At the MACE-MPA-0 (machine-learned potential) level, ScMg3AlO6 [R3m] shows a V/N of 12 Å3/atom.
According to AM05, LaY3Ag4O4 [I4mm, no. 107] has a D(E) averaged from about 0.4 eV below to about 0.4 eV above E_F of 0.240 states/eV per atom.
At the HSE06 hybrid DFT level, PbO2 (lead dioxide) [Pnma, no. 62] (uniaxial strain ∥ [010]: +3%, transverse dimensions constant) (remark: doubtful) shows a calculated E_g (direct) of 0.424 eV.
At the r2SCAN+D3(BJ) level, C12H24N2Te2 [P-1, no. 2] shows an enthalpy of formation of -0.1 eV/atom.
According to PET-OMat-S (machine-learned potential), UCoGa5 [P4/mmm, no. 123] (+2% uniaxial strain parallel to [001]) (remark: without LO-TO splitting) has a highest optical phonon frequency at Γ of 243 cm⁻¹.
At the GW (G0W0 from PBEsol) level, ZnGa2S4 (zinc thiogallate) [Fd-3m, no. 227] shows a calculated E_g (direct) of 2.464 eV.
According to PET-MAD-S 1.6 (machine-learned potential), Hg2MgSSe2 [P-3m1, no. 164] has an enthalpy of formation of -0.5 eV/atom.
According to r2SCAN+rVV10, SrMnNiGe2 [F222, no. 22] (I-4m2 configuration) has a D(E) averaged from about 0.4 eV below to about 0.4 eV above E_F of 0.477 states/eV per atom, a spin polarization ratio near the Fermi energy of 24.88 % and a largest single-site spin moment (m_max) of 3.611 μB.
According to HSE06 hybrid DFT, Sr2TeSe2 [I4/mmm] (at 4 GPa) has a calculated E_g (direct) of 2.413 eV and a hole eff. mass (directional harmonic avg.) of 0.485 mₑ.
At the DFT (PBEsol) level, Ti5NbC2 [Pm, no. 6] shows a V/N of 14 Å3/atom.
At the DFT (PBEsol) level, Zr3VSi4C8 [P1, no. 1] shows a D(E) averaged from about 0.4 eV below to about 0.4 eV above E_F of 0.217 states/eV per atom.
According to N12-SX, SnZnSi2O6 [R3, no. 146] (lattice fixed to that of SnZnGe2O6) (remark: doubtful: the result may have an error that comes from the set-up or the analysis) has an E_onset (α = 10 μm⁻¹) of 4.589 eV.
According to r2SCAN meta-GGA, PtNiGe2 [Pm, no. 6] (-2.4% equibiaxial strain in (100)) has a cell length a of 6.181 angstrom, a cell parameter along the b axis of 3.495 angstrom, a c lattice constant of 10.82 angstrom, a ρ_calc of 11.33 g/cm^3, an average nearest-neighbor distance ⟨d_NN⟩ of 2.397 angstrom and a minimum distance from Ge to its nearest neighbors of 2.354 angstrom.
According to HSE06 hybrid DFT, ScV2B6 [P63/mmc] (remark: doubtful: it includes the strain energy of another functional's geometry) has an enthalpy of formation of -0.9 eV/atom.
According to DFT (PBEsol), Cu2CdSnS2Se2 [P1] (P1 order with 67% unlike pairs) has a relative energy E_rel (reference: C2 ordering) of 3.513 meV per atom.
According to r2SCAN meta-GGA, YAgSe2 [C2/m, no. 12] (remark: doubtful) has a CBM effective mass of 0.83 mₑ.
Experiment gives unstrained MgTa2O6 (P42/mnm) a band gap of 4.28 eV (absorption edge in optical transmission). At the HSE06 hybrid DFT level, trirutile-type magnesium tantalate (-1.5% equibiaxial strain in (001)) shows a calculated E_g (direct) of 4.629 eV, a hole eff. mass (directional harmonic avg.) of 1.757 mₑ, an E(ε) − E(0) of 5.812 meV per atom and an average of the two in-plane principal stresses (tension taken as positive) of -5.542 GPa.
According to HSE06 hybrid DFT, CeIrGe3 [I4mm, no. 107] has a V/N of 20 Å3/atom.
At the DFT-LDA level, C5H4N2O3Se2 [P-1] shows a hole eff. mass (directional harmonic avg.) of 2.211 mₑ.
According to r2SCAN meta-GGA, Mg4TiSnO8 [P-1, no. 2] (remark: doubtful) has a hole eff. mass (directional harmonic avg.) of 2.206 mₑ.
At the HSE06 hybrid DFT level, Cu2HgSiO4 [Pmn21, no. 31] shows a calculated E_g (direct) of 0.231 eV.
According to r2SCAN meta-GGA, CdMnSe2 [R3m, no. 160] (remark: not the ground state) has an enthalpy of formation of -0.8 eV/atom.
According to DFT (PBEsol), ZrNb4 [C2/m, no. 12] has a frequency of the lowest Γ-point optical mode (negative values denote imaginary frequencies) of 58.66 cm⁻¹.
At the r2SCAN meta-GGA level, BaZrTi2O7 [C2, no. 5] (remark: doubtful) shows a hole eff. mass (directional harmonic avg.) of 2.987 mₑ.
At the vdW-DF2 level, ZnAl2O4 spinel [Fd-3m] (+0.5% uniaxial strain along [110]) shows a calculated E_g of 4.4 eV.
At the r2SCAN meta-GGA level, MgSnO3 [P4mm] shows a V/N of 14 Å3/atom.
At the MACE-MPA-0 (machine-learned potential) level, Cu5Si (pentacopper silicide) [P-62m, no. 189] shows a second-order elastic constant C44 of 45.77 GPa, a VRH Poisson's ratio of 0.356, a polycrystalline P-wave velocity of 5.072 km/s, a shear sound speed (polycrystalline) of 2.401 km/s and a θ_D from elastic constants of 352.1 K.
Measurements on Pt3In2 (P63/mmc) find a = 5.576, c = 13.692 Å (hexagonal Pt3Tl2 type, 300 K, x-ray powder diffraction). At the r2SCAN meta-GGA level, Pt3In2 [P63/mmc, no. 194] shows a cell length a of 5.616 angstrom, a c lattice constant of 13.86 angstrom, a ρ_calc of 14.30 g/cm^3, an average nearest-neighbor distance ⟨d_NN⟩ of 2.751 angstrom, a minimum distance from In to its nearest neighbors of 2.735 angstrom and a longest In bond length in the first coordination shell of 2.895 angstrom.
In the lab, unstrained InTaO4 (P2/c) shows a volume of 11.98 Å³/atom (diffraction). At the DFT (PBEsol) level, wolframite indium tantalate [P2/c, no. 13] (+1% equibiaxial strain in (001)) shows a V/N of 12 Å3/atom.
At the r2SCAN meta-GGA level, SrTi3O7 [P21/m, no. 11] (+2% uniaxial strain parallel to [100]) shows a V/N of 12 Å3/atom.
At the PET-OMat-S (machine-learned potential) level, Cd5OTe4 [I-4m2, no. 119] (pressure: 0.5 GPa) shows a V/N of 31 Å3/atom.
At the HSE06 hybrid DFT level, Cd2Ge2Sb3P [C2, no. 5] (remark: doubtful: it includes the strain energy of another functional's geometry) shows an enthalpy of formation of 0.0 eV/atom.